Sc4RhCu2Ga in R-3m, no. 166, (10-10) face, 6.6 Å thin film by r²SCAN+D3(BJ) → DOS within ~0.2 eV of EF 0.623 states/eV per atom
Sc3As2Se in C2/c, no. 15 by TM (remark: doubtful: it includes the strain energy of another functional's geometry) → formation enthalpy -1.57 eV per atom
Ta5W6Mo in Immm, (001) surface, 20.3 Å film by DFT-HSE06 (remark: doubtful: it includes the strain energy of another functional's geometry) → surface energy γ 3.26 J/m²
BeZnCd4Te6 in Cm, no. 8 by DFT-HSE06 → average distance between Be and its 4 nearest neighbours 2.465 angstrom, average distance between Zn and its 4 nearest neighbours 2.655 angstrom
CaF2-type PtGa2 by PET-OMat-S (machine-learned potential) → volume 18.2 Å³/atom; vs experiment: volume = 17.21 Å³/atom (diffraction)
Pb4Cd2Te3Se3 in C2, no. 5 by DFT-PBEsol (remark: doubtful: the cell and its end members may not have kept one structure) → mixing enthalpy with respect to Immm Pb2CdSe3 and Immm Pb2CdTe3 13.11 meV atom⁻¹
SrPbHf2O6 in Amm2, no. 38, point defect N_O (site 4 of 4), 1 in every 18 substituted by GW (G0W0@r²SCAN) (remark: doubtful) → computed largest Eg near the Fermi energy 2.155 eV
AgAlSiSe4 in I-4 by DFT-r2SCAN → single-crystal elastic constant C33 54.56 GPa, single-crystal elastic constant C44 29.19 GPa, Poisson's ratio (Voigt–Reuss–Hill average) 0.277, longitudinal wave speed cL in a polycrystal 3.763 km/s, polycrystalline shear wave velocity 2.088 km/s, Debye temperature derived from elastic moduli 237.7 K
Sn4SeS3Te4 in Cm, no. 8 by DFT (LDA) → computed E_gap 0.00 eV
SrMgZnGa2 in I-4m2, no. 119, (100) face, 4.4 Å thin film by vdW-DF3-opt1 (remark: doubtful) → DOS within ~0.2 eV of EF 0.504 states/eV per atom
Li6UO6 (hexalithium uranate) in R-3m, no. 166, (10-11) face, 5.2 Å thin film by DFT-HSE06 → surface energy γ 0.48 J/m²
CaNi2P2O8 in R-3 by DFT-HSE06 → computed largest Eg near the Fermi energy 5.643 eV, computed HOMO-LUMO gap 5.643 eV, largest on-site spin moment 1.757 μB
ZrNbFe2P2 in Pmn21 by DFT-HSE06 → formation enthalpy -0.65 eV per atom
Pd3Te2, (010)-cut slab, thickness of about 11 Å, with substitution of the outermost Te by S by DFT-r2SCAN → computed E_gap 0.00 eV
UPdSn in P6_3/mmc, no. 194, point defect V_Pd^0, 36 atoms/cell by DFT (LDA) → DOS within ~0.4 eV of EF 1.705 states/eV per atom, spin polarization around the Fermi energy 45.73 %, net spin magnetization integrated over the cell 30.48 μB, largest on-site spin moment 1.998 μB
CaHgO2 in P6_3/mmc, no. 194 by DFT-r2SCAN → computed lowest direct band-gap energy E_dir 2.823 eV